Computed values

Within r²SCAN, ordered Ta$_{0.4}$Nb$_{0.6}$N [Amm2, orthorhombic] (remark: doubtful: it includes the strain energy of another functional's geometry) is found to have a ΔE$_f$ of -1.4 eV per atom.
SrCr2Ge2O8 [P-3] was studied in r²SCAN, where its magnetic moment per atom equals 0.0 μ_B/atom.
Within r²SCAN, VTaO4 [R-3m] is found to have a cell volume per atom of 10 A^3/atom.
Sn$_6$C$_5$Ge [P3m1, trigonal] (at 2 GPa) was studied in PET-OMat-S (machine-learned potential), where its cell volume per atom equals 18 A^3/atom.
Within GGA-PBE, Ni [Fm-3m] is found to have a cell volume per atom of 11 A^3/atom. Experiment gives it a volume of 10.94 Å³/atom (diffraction).
Within HSE06@PBE, InGaO3 [R32] (+4.5% shear strain between [0001] and [1-100]) (remark: doubtful: the step to a band edge, which was taken from another method's bands, may not hold here) is found to have a computed electronic band gap of 2.9 eV. In experiments on unstrained InGaO3 (β-Ga2O3 type, C2/m), the band gap is 3.3 eV (approximate).
Within PET-OMAD-S (machine-learned potential), platinum gallium antimonide (Pt$_6$GaSb) [P4/mmm, tetragonal] (remark: without LO-TO splitting) is found to have a highest optical phonon frequency at Γ of 180 cm-1.
Within HSE06@PBE, Ga2PBr [R3m] is found to have a computed electronic band gap of 1.7 eV.
tetragonal silver(I) iodide was studied in PBE+D3(BJ), where its softest optical mode frequency at q = 0 (negative if unstable) equals 36.48 cm-1.
Within GGA-PBE, ordered Mg$_{0.6}$Zn$_{0.4}$O [C2/m, monoclinic] (+3% uniaxial strain along [001], other dimensions held) (remark: doubtful) is found to have a harmonic mean of the directional hole effective masses of 0.993 m_e.
Within GGA-PBEsol, ordered Hf$_{0.5}$Zr$_{0.5}$GeO$_4$ [C2/m, monoclinic] (on the lattice of HfZrTi2O8) is found to have a harmonic mean of the directional hole effective masses of 1.028 m_e.
ordered Hf$_{1.5}$Zr$_{1.5}$Al$_3$C$_5$ [P3m1, trigonal] (at 2.5 GPa) was studied in r²SCAN, where its computed electronic band gap equals 0.0 eV.
the Cr-Co-Cu-Ga compound CrCoCuGa [P4mm, tetragonal] (at 12 GPa) was studied in GGA-PBEsol, where its magnetic moment per atom equals 0.0 μ_B/atom.
cesium lithium chromium oxide (Cs$_2$Li$_2$CrO$_4$) [P$\bar{1}$, triclinic] was studied in PBE+U, where its cell volume per atom equals 18 A^3/atom.
ordered ZnS$_{0.75}$Se$_{0.25}$ [Pm, monoclinic] was studied in r²SCAN, where its distance from sulfur to the closest atom in its first coordination shell equals 2.321 angstrom and its maximum distance from S to its first-shell neighbors equals 2.353 angstrom.
Within revPBE, ScGeSbTe$_4$ [F222, orthorhombic] is found to have a cell volume per atom of 32 A^3/atom.
Within PBE+D3(BJ), AlBAs2 [Amm2] is found to have a calculated density of 3.875 g/cc, a mean nearest-neighbor separation of 2.088 angstrom, an a-axis length of 6.640 angstrom, a lattice constant b of 3.644 angstrom, a lattice parameter c of 19.93 angstrom and a mean radius of the first coordination shell around the arsenic site of 2.085 angstrom.
Ta2ZrCN2 [Pm] was studied in GGA-PBE, where its calculated density equals 10.99 g/cc, its mean nearest-neighbor separation equals 2.123 angstrom, its a-axis length equals 5.258 angstrom, its lattice constant b equals 2.994 angstrom, its lattice parameter c equals 5.401 angstrom and its lattice angle β of the conventional cell equals 118.8 °.
Within PET-MAD-S 1.6 (machine-learned potential), 4H-germanium (+3% biaxial strain in the (10-10) plane) is found to have a cell volume per atom of 24 A^3/atom. In experiments on unstrained Ge (Fd-3m), the volume is 22.63 Å³/atom (diffraction).
Within GGA-PBEsol, the Ni-In-Bi compound Ni$_2$InBi [P4mm, tetragonal] (at 4 GPa) is found to have an a-axis length of 3.547 angstrom, a lattice parameter c of 5.317 angstrom, a calculated density of 10.95 g/cc, a mean nearest-neighbor separation of 2.519 angstrom, a distance from bismuth to the closest atom in its first coordination shell of 2.552 angstrom and a maximum distance from Bi to its first-shell neighbors of 2.765 angstrom.
Na4Ag2Co3O6 [C2/c] was studied in PBE+U, where its ΔE$_f$ equals -1.2 eV per atom.
LiNbO3-type magnesium metasilicate (-2.4% uniaxial strain along [1-100], other dimensions held) was studied in GGA-PBEsol, where its softest optical mode frequency at q = 0 (negative if unstable) equals 277.4 cm-1.
Within SevenNet-l3i5 (machine-learned potential), AlB$_5$N$_6$ [P3m1, trigonal] is found to have a cell volume per atom of 7 A^3/atom.
Ta3Mo3ZnGe [R3] (+1.6% uniaxial strain along [0001]) was studied in GGA-PBE, where its a-axis length equals 7.125 angstrom, its lattice parameter c equals 8.898 angstrom, its calculated density equals 12.34 g/cc, its mean nearest-neighbor separation equals 2.588 angstrom, its distance from molybdenum to the closest atom in its first coordination shell equals 2.515 angstrom and its maximum distance from Mo to its first-shell neighbors equals 3.139 angstrom.
Within PET-OMAD-S (machine-learned potential), antimony (Sb) [Im$\bar{3}$m, cubic] is found to have a Voigt–Reuss–Hill shear modulus of 15.27 GPa, a Hill Young's modulus E$_H$ of 42.64 GPa, a second-order elastic constant C$_{11}$ of 86.22 GPa, a second-order elastic constant C$_{12}$ of 59.61 GPa, a second-order elastic constant C$_{44}$ of 16.74 GPa and a Poisson's ratio (Hill) of 0.396. As measured, Sb (A7, R-3m) has a shear modulus of 20.7 GPa. As measured, Sb (R-3m) has a Young's modulus of 80 GPa (293 K). As measured, Sb (rhombohedral, R-3m) has a Poisson's ratio of 0.33 (polycrystal, derived from measured elastic moduli).
PZO (PbZrO$_3$) [P4mm, tetragonal] was studied in DFT-LDA (remark: doubtful: it includes the strain energy of another functional's geometry), where its ΔE$_f$ equals -2.8 eV per atom.
SnSi$_3$CGe$_3$ [Cm, monoclinic] (+1.5% biaxial strain in the (010) plane) was studied in GGA-PBEsol, where its cell volume per atom equals 20 A^3/atom.
Within r²SCAN, ordered MgS$_{0.875}$Se$_{0.125}$ [P3m1, trigonal] (-0.5% uniaxial strain along [0001]) is found to have a harmonic mean of the directional hole effective masses of 0.772 m_e.
Within GGA-PBE, the Ta-W compound TaW [Cmmm, orthorhombic] is found to have a cell volume per atom of 17 A^3/atom.
ordered W$_{0.5}$Mo$_{0.5}$SSe [P$\bar{6}$m2, hexagonal] (+1.2% biaxial strain in the (0001) plane) was studied in MACE-MPA-0+D3(BJ) (machine-learned potential) (remark: without LO-TO splitting), where its highest optical phonon frequency at Γ equals 454 cm-1.
α-hafnium was studied in GGA-PBEsol, where its basal-plane ρλ equals 15.22 10⁻¹⁶ Ω m² and its ρλ along the c-axis equals 11.30 10⁻¹⁶ Ω m².
Within GGA-PBE, the Ti-V-Fe compound TiVFe$_2$ [P4/mmm, tetragonal] (+3.6% uniaxial strain along [001]) is found to have a magnetic moment per atom of 0.2 μ_B/atom.